1. GaAl$_{3}$PSbAs$_{2}$ [Amm2]: PBE V/N 24 A^3/atom
2. AlInB6N4P4 [Pm]: PET-MAD-S 1.6+D3(BJ) (machine-learned potential) maximum zone-centre phonon frequency ω$_{max}$ of the modelled cell 1245 cm⁻¹
3. LuInO3 [R-3], (0001) surface, 9.8 Å film: r2SCAN+D3(BJ) E$_{vac}$ − E$_{VBM}$ 3.9 eV
4. Sn$_{3}$SiGe$_{2}$C$_{6}$ (010) [Cm], 15.3 Å thick film: HSE06@PBE electron affinity (EA) 4.3 eV
5. AlNbO$_{4}$ (aluminum orthoniobate) [Pnc2]: PBE (remark: doubtful: it includes the strain energy of another functional's geometry) ΔH$_{f}$ -2.8 eV atom⁻¹
6. VCr$_{2}$Se$_{2}$Te$_{4}$, free-standing 2D crystal: PBEsol magnetization M 0.5 μ_B/atom
7. InGaSeTe [P3m1], free-standing 2D crystal, number of layers: 2: PBE+D3(BJ) (remark: doubtful) electron affinity (EA) 4.3 eV
8. MnP-type platinum monogermanide (001), 9.1 Å thick film: r2SCAN+rVV10 (remark: doubtful: it includes the strain energy of another functional's geometry) surface energy σ 1.5 J m-2
9. LiTaO$_{3}$ (lithium metatantalate) [P4/mbm]: LDA ΔH$_{f}$ -3.0 eV atom⁻¹ [experiment: LiTaO3 (rhombohedral, R3c): formation enthalpy -1416 kJ/mol (powder, 298 K, oxide melt solution calorimetry with thermochemical cycle)]
10. gamma-gallium monoselenide [R3m], free-standing 2D crystal, 1-layer-thick film: PBE+D3(BJ) calculated lowest direct band-gap energy E$_{dir}$ 2.147 eV [experiment: GaSe (R3m): band gap 3.0 eV (film, doped, 2 layers, 77 K, Scanning tunnelling spectroscopy)]
11. Ag$_{5}$In$_{3}$ [P$\bar{3}$m1], Zn$_\text{Ag}$ (site 2 of 3), 1 in every 20 substituted: PBE lattice parameter a 3.100 Å, cell length c 20.21 Å, ⟨d$_{NN}$⟩ (dopant site, 12-fold coordination) 2.974 Å, per-atom volume change ΔV/V$_{0}$ -0.586 %
12. CoNiSi$_{4}$ [P$\bar{1}$], Ni$_\text{Si}^{0}$ (next to 1 Co and 3 Ni), 36 atoms per supercell: PBEsol density of states within about 0.4 eV of the Fermi energy 0.311 states/eV per atom
13. GaAlNP [P3m1], (11-20) surface, 7.0 Å film: PBE electron affinity (EA) 4.2 eV
14. PtNiGe$_{2}$ [P2$_{1}$/m]: PBEsol density of states within about 0.2 eV of the Fermi energy 0.358 states/eV per atom
15. α-molybdenum(IV) telluride, P$_\text{Te}$, 1 in every 16 substituted: rev-vdW-DF2 lattice parameter a 3.525 Å, cell length c 13.82 Å, ⟨d$_{NN}$⟩ (dopant site, 3-fold coordination) 2.407 Å, per-atom volume change ΔV/V$_{0}$ -2.254 %
16. ScAlN$_{2}$, thin (11$\bar{2}$0)-oriented layer, ~9 Å thick ({110} of the parent cubic lattice), outermost Al replaced by B: PBEsol calculated lowest direct band-gap energy E$_{dir}$ 1.137 eV